Computed values

Formula	Symmetry	System	observed	Method	Volume [Å³/atom]
Cu4Pd4La3	Immm, no. 71	-	-	PBEsol	19
W4PtGaS8	F-43m	-	-	r2SCAN-L	18
BiCdAl3	P21/m, no. 11	-	-	BEEF-vdW	22
CuAuPtFe	I-4m2, no. 119	-	-	LDA	14
NbPbCaNaO6	F-43m, no. 216	-	-	r2SCAN	14
Sc3YBN5	Imm2, no. 44	-	-	MACE-MPA-0 (machine-learned potential)	12
Zn3MgCdO5	P1, no. 1	+2.4% strain applied along the [010] axis	-	HSE06	13
Ti4PdPtNi2Si4	Pm	-	-	PBEsol	15
SiCl4	I-43m	at 0.5 GPa	-	SevenNet-l3i5+D3(BJ) (machine-learned potential)	31
LaTaO4	I41/a	at 15 GPa	LaTaO4 (Cmc21) at ambient pressure: volume 13.70 Å³/atom (diffraction)	HSE06	13
Li6PO5Br	F-43m	+1.5% biaxial strain in the (001) plane	-	r2SCAN	11
NiCuO2	I4122, no. 98	biaxially strained by +2% in the (100) plane	-	PBEsol	10